HSE06 hybrid DFT predicts that tetragonal O3PbTi in P4mm has a calculated largest energy gap near the Fermi level of 2.907 eV and a calculated electronic gap between occupied and empty levels of 2.907 eV.

HSE06 hybrid DFT predicts that Bi2CoO6Sn in R3 (remark: doubtful) has a calculated largest energy gap near the Fermi level of 3.037 eV.

HSE06@PBE gives orthorhombic InS in Pnnm (remark: doubtful: the k-points may have missed a band edge, or a crossing of bands) a calculated largest energy gap near the Fermi level of 1.783 eV and a calculated electronic gap between occupied and empty levels of 1.783 eV. When it is measured, the band gap is 1.9 eV (single crystal, 300 K, optical measurements).

mBJ predicts that a neutral zirconium antisite on the germanium site (site 1 of 2) in Ge2HfO8Zr in I-4 (cell size N_atoms = 24) has a calculated largest energy gap near the Fermi level of 5.502 eV and a calculated electronic gap between occupied and empty levels of 5.502 eV.